DFT results

compound; symmetry; case; functional; remark; result; experimental value
Nb2CAs MAX phase; P63/mmc; -0.75% biaxial strain in the (0001) plane; MACE-MPA-0 (machine-learned potential); -; atomic volume 14.5 Å^3/atom; -
C15 HfZn2; Fd-3m; -; RPBE; -; "N(E) within ~0.2 eV of EF 1.181 states/eV per atom; polycrystalline shear modulus in the Voigt-Reuss-Hill approximation 62.35 GPa; isotropic Young's modulus in the Voigt–Reuss–Hill (VRH) scheme 155.9 GPa; c11 190.4 GPa; c12 60.91 GPa; c44 60.81 GPa"; -
cubic LaTiO3; Pm-3m; at 4 GPa; PBEsol; -; theoretical electronic band gap 0.00 eV; LaTiO3 (phase not stated) at ambient pressure: band gap 0.2 eV (Mott insulating phase, approximate)
rhombohedral MoS2; -; (0001) biaxial strain, ε∥ = +1.5%, ε⊥ = 0; PBE+D3(BJ); -; "strain energy 6.385 meV per atom; average in-plane stress (tensile positive) 4.115 GPa"; -
Cu3Au-type PtNi3; -; -; SevenNet-l3i5 (machine-learned potential); -; "longitudinal wave velocity of the polycrystalline aggregate 4.981 km/s; S-wave velocity of the polycrystalline material 2.458 km/s; ΘD (elastic) 357.4 K"; -
In4AlNP4; R3m, #160; -; PBEsol; -; enthalpy of formation -0.09 eV per atom; -
InGaAlSb3 (indium gallium aluminum antimonide); P3m1, #156; (0001) in-plane biaxial strain of +1%; PBE; without LO-TO splitting; highest phonon wavenumber at q = 0 (without LO–TO splitting) 299 cm-1; -
InAl5P6 (indium aluminum phosphide); P3m1, #156; -; PBEsol; -; "c13 45.29 GPa; c33 159.8 GPa; c44 37.75 GPa; Poisson's ratio from the Hill-averaged bulk and shear moduli 0.279; hardness (Vickers, empirical estimate) 6.496 GPa; longitudinal wave velocity of the polycrystalline aggregate 7.033 km/s"; -
Hg2Cd2S3Se; P3m1; -; r2SCAN; -; theoretical electronic band gap 0.37 eV; -
TiAu2; I4/mmm; +1.6% biaxial strain in the (001) plane; PBEsol; -; "N(E) within ~0.2 eV of EF 0.609 states/eV per atom; average band velocity magnitude at EF 1.919 10⁵ m/s; spin polarization near EF 35.03 %; largest on-site spin moment 0.209 μ_B; strain energy 6.837 meV per atom; average in-plane stress (tensile positive) 4.288 GPa"; -
Hf3Ta3C4; P3m1; -; revPBE; -; N(E) within ~0.2 eV of EF 0.467 states/eV per atom; -
VW2N3; P-6m2; -; SevenNet-0 (machine-learned potential); -; enthalpy of formation -0.52 eV per atom; -
Na2FBr; P4/mmm, #123; -; WC; -; theoretical direct band gap 4.566 eV; -
InAl2N3 (indium aluminum nitride); Cmc21, #36; (001) in-plane biaxial strain of -2%; r2SCAN; -; average electron effective mass 0.28 m₀; -
SbAl3PAs3; Pm, #6; -; PBEsol; -; lowest optical phonon frequency at Γ (imaginary shown as negative) 45.16 cm-1; -
SnZr2WSe8; P3m1; -; LDA; -; theoretical electronic band gap 0.00 eV; -
HfZrSi2 (hafnium zirconium silicide); Pmc21, #26; (010) in-plane biaxial strain of +1.6%; SevenNet-l3i5 (machine-learned potential); -; "strain energy 6.924 meV per atom; average in-plane stress (tensile positive) 3.870 GPa"; -
Al2NP; R3m, #160; -; PBEsol; -; bulk modulus B0 114 GPa; -
cubic AlP; -; -; PBE; -; "a-axis length 5.506 Å; mass density 2.307 g/cc; nearest-neighbor distance averaged over all atoms 2.384 Å; distance from aluminum to the closest atom in its first coordination shell 2.384 Å; d_max from Al to its first coordination shell 2.384 Å"; a = 5.463 Å (zincblende, 300 K), density 2.401 g/cm³ (zincblende)
Sc2AlN3 (scandium aluminum nitride); Immm, #71; (001) in-plane biaxial strain of +1%; HSE06; -; theoretical electronic band gap 1.63 eV; -
TaAsCl; P-6m2; P-6m2 order with 0% unlike pairs; PBE; doubtful: it includes the strain energy of another functional's geometry; enthalpy of formation -0.48 eV per atom; -
TiCoAgAl intermetallic; P4mm, #99; -; vdW-DF-cx; -; "N(E) within ~0.2 eV of EF 0.894 states/eV per atom; average band velocity magnitude at EF 2.589 10⁵ m/s; largest on-site spin moment 0.001 μ_B"; -
W2SSe3; P3m1, #156; -; PBE+D3(BJ); -; enthalpy of formation -0.65 eV per atom; -
hawleyite (CdS); -; (111) in-plane biaxial strain of -1.5%; RPBE+D3; doubtful; "one-third of the trace of the high-frequency dielectric tensor 5.935; direction-averaged n(0) 2.436"; "unstrained CdS (hawleyite, F-43m): refractive index 2.5 (at 589 nm); unstrained CdS (zincblende, F-43m): electronic permittivity 5.27"
SrCu2O2 (strontium copper oxide); I41/amd, #141; -; PET-OMat-S (machine-learned potential); -; atomic volume 15.0 Å^3/atom; -
cubic BaZrO3; Pm-3m; started as P4mm; PBE; -; "mass density 6.042 g/cc; nearest-neighbor distance averaged over all atoms 2.293 Å; a-axis length 4.236 Å; shortest Zr–X distance (X any atom) 2.118 Å"; density 6.232 g/cm³ (perovskite type, X-ray cell volume), a = 4.195 Å (cubic perovskite, powder, undoped, XRD Rietveld refinement)
FeCoPdNi intermetallic; Pmmm, #47; -; LDA; -; magnetic moment 1.36 μ_B/atom; Fe0.25Co0.25Ni0.25Pd0.25 (alloy, Fm-3m): saturation moment per atom 1.478 μB (magnetization isotherm at 50 K)
Sn3S4Se2; -; sheet, +1.5% uniaxial strain in its plane, at right angles to a shortest lattice vector; GLLB-SC; -; directional harmonic mean hole mass ⟨1/mh*⟩⁻¹ 0.429 m₀; -
Cd2Sc2InGaO8; C2/m; -3% biaxial strain in the (010) plane; PBE; -; atomic volume 12.9 Å^3/atom; -
Li2Mn3GaO8 (lithium manganese gallium oxide); R-3m, #166; at p = 12 GPa; SevenNet-l3i5 (machine-learned potential); -; atomic volume 9.6 Å^3/atom; -
TiNbCSi; R3m, #160; -; LAK; doubtful: it includes the strain energy of another functional's geometry; enthalpy of formation -0.55 eV per atom; -
SnYSbTe4; -; two-dimensional structure; PBE; -; average electron effective mass 0.22 m₀; -